{"formula": "AlBNP", "sg": "Pmc2_1, #26", "case": "(100) plane strained biaxially by +1.5%", "xc": "GGA-PBEsol", "strain energy per atom [meV/atom]": 5.818, "direction-averaged in-plane stress σ_ip (positive for tension) [GPa]": 5.424}
{"formula": "Ag2SiS3", "sg": "Cc, #9", "xc": "PBEsol+D3", "computed E_g (direct) [eV]": 1.343}
{"formula": "Li2AgAl", "sg": "F-43m, #216", "experiment": "volume 16.00 Å³/atom (diffraction)", "xc": "GGA-PBEsol", "volume per atom [Å^3/atom]": 15.1}
{"formula": "Al3N2As", "sg": "P3m1, #156", "xc": "MACE-MPA-0 (machine-learned potential)", "volume per atom [Å^3/atom]": 14.3}
{"formula": "MoS3 (molybdenum trisulfide)", "sg": "Imma, #74", "xc": "PET-MAD-S 1.6 (machine-learned potential)", "highest zone-center phonon frequency of the computed cell [1/cm]": 467.1}
{"formula": "Li2MgGeSe4", "sg": "I-4, #82", "xc": "GGA-PBEsol", "average electronic part of the relative permittivity": 5.459, "static refractive index n(0) averaged over directions": 2.336, "signed birefringence (n_ε − n_ω)": 0.093}
{"formula": "Ca4MgTe5", "sg": "Immm, #71", "xc": "GGA-PBEsol", "average electronic part of the relative permittivity": 7.243, "static refractive index n(0) averaged over directions": 2.691}
{"formula": "Nb4MoC2N3", "sg": "P-6m2, #187", "xc": "r²SCAN", "electrical resistivity at 300 K [uOhm cm]": 28.6}
{"formula": "Y2ScPt6Pd3", "sg": "C2/m", "xc": "SOGGA11", "density of states within about 0.4 eV of the Fermi energy [states/eV per atom]": 0.700}
{"formula": "Zr6WPt", "sg": "I4/mmm, #139", "case": "1.5 GPa", "xc": "DFT-LDA", "density of states within about 0.2 eV of the Fermi energy [states/eV per atom]": 1.137}
{"formula": "TiSn3C4", "sg": "P3m1", "xc": "HISS", "computed E_g [eV]": 1.72}
{"formula": "Ag3PS4 (silver thiophosphate)", "sg": "Pmn2_1, #31", "case": "(001) plane strained biaxially by +1.5%", "xc": "GGA-PBEsol", "remark": "without LO-TO splitting", "highest optical phonon frequency at Γ [1/cm]": 513}